{"compound": "TiCrN₂", "space_group": "P3m1, trigonal", "system": "-1.5% uniaxial strain along [0001]", "method": "PET-OMat-S (machine-learned potential)", "volume [Å³/atom]": 11.4}
{"compound": "AlB2-type hafnium diboride", "space_group": "P6/mmm, hexagonal", "system": "-1.5% uniaxial strain along [0001]", "method": "PET-OMat-S (machine-learned potential)", "volume [Å³/atom]": 9.9, "observed": "unstrained HfB2 (P6/mmm): volume 9.90 Å³/atom (diffraction)"}
{"compound": "CoPd", "space_group": "Pm-3m, cubic", "method": "MEAM (force field)", "volume [Å³/atom]": 13.2}
{"compound": "SiGe5P8", "space_group": "Pm", "method": "DFT (LDA)", "volume [Å³/atom]": 22.0}